hybrid DFT (HSE06) gives 2H-VTe2 (space group P63/mmc) a computed energy gap of 0.46 eV. r2SCAN+U+rVV10 gives V2TeO8 (space group P-3) a computed energy gap of 2.64 eV. HSE06+D3 predicts that TaB17N18 (space group Cm, no. 8) has a computed energy gap of 1.32 eV. r2SCAN+U predicts that PbCu2O4 (space group I41/a, no. 88) has a computed energy gap of 0.16 eV. r2SCAN+rVV10 predicts that Ti4S9 (space group R-3m, no. 166) has a computed energy gap of 0.00 eV. HSEsol predicts that Cs24Sn7As2Te23 (space group P1, no. 1) has a computed energy gap of 1.33 eV. an optimally tuned hybrid with spin-orbit coupling gives Ag3ReO4Te (space group P213, no. 198) a computed energy gap of 2.48 eV. G0W0 with spin-orbit coupling predicts that Li6AcSb3 (space group R-3m, no. 166) has a computed energy gap of 0.76 eV. hybrid DFT (HSE06) gives GaAl2Te3 (space group Cmc21) a computed energy gap of 2.24 eV. hybrid DFT (HSE06) predicts that CaBiO2Cl (space group Cmcm) has a computed energy gap of 4.55 eV. hybrid DFT (HSE06) gives Ba2La2O5 (space group P-3m1, no. 164) a computed energy gap of 4.00 eV. DFT-PBEsol predicts that Ba26TmO26N (space group Fm-3m, no. 225) (remark: 4f levels left out) has a computed energy gap of 1.21 eV. r2SCAN+rVV10 gives Sc2CuSi (space group P21/m, no. 11) a computed energy gap of 0.00 eV. DD-r2SCANH with spin-orbit coupling predicts that LiZr2N3 (space group P3112) has a computed energy gap of 1.64 eV. DFT (r2SCAN) predicts that PbPa2O6 (space group I4/mmm, no. 139) has a computed energy gap of 2.59 eV. hybrid DFT (HSE06) predicts that ScGeO3 (space group P-31m, no. 162) has a computed energy gap of 4.32 eV. hybrid DFT (HSE06) gives SrBiO2Cl (space group Cmcm, no. 63) a computed energy gap of 4.51 eV. In the lab, it shows a band gap of 3.5 eV (powder). hybrid DFT (HSE06) predicts that LaInSeS2 (space group Pnma) has a computed energy gap of 2.22 eV. hybrid DFT (HSE06) predicts that RbKNaTlF6 (space group P21, no. 4) has a computed energy gap of 5.61 eV. hybrid DFT (HSE06) predicts that SrB4O7 (space group Pmn21, no. 31) has a computed energy gap of 9.22 eV. When SrB4O7 (Pmn21) is measured, the optical gap is 10.33 eV (orthorhombic Pmn21, optical absorption edge). DFT (LDA) gives Mg2AlNbO6 (space group R3) a computed energy gap of 3.89 eV. DFT (r2SCAN) predicts that W8Mo2N11 (space group Cmmm) has a computed energy gap of 0.00 eV. hybrid DFT (HSE06) predicts that BaTa2O6 (space group Pbam, no. 55) has a computed energy gap of 4.46 eV. Experiment gives BaTa2O6 (orthorhombic) a band gap of 4.1 eV. r2SCANh predicts that Sb32O47Te (space group P1) has a computed energy gap of 2.97 eV.